| crystal | space group | system | lab value | functional | volume [Å³/atom] |
|---|---|---|---|---|---|
| platinum copper silicide (Pt₃CuSi₆) | R3̄m, #166 | - | - | BEEF-vdW | 16 |
| dimanganese boride | Fddd, #70 | (100) biaxial strain, ε = +1.5% | unstrained Mn2B (I4/mcm): volume 9.29 Å³/atom (diffraction) | MACE-MPA-0 (machine-learned potential) | 9 |
| yttrium scandium gallium nitride (YScGaN₃) | Imm2, #44 | at a pressure of 10 GPa | - | GGA-PBEsol | 11 |
| AlGa₂B₂As₅ | Cm, #8 | Cm configuration, 50% heteroatomic pairs | - | GGA-PBEsol | 19 |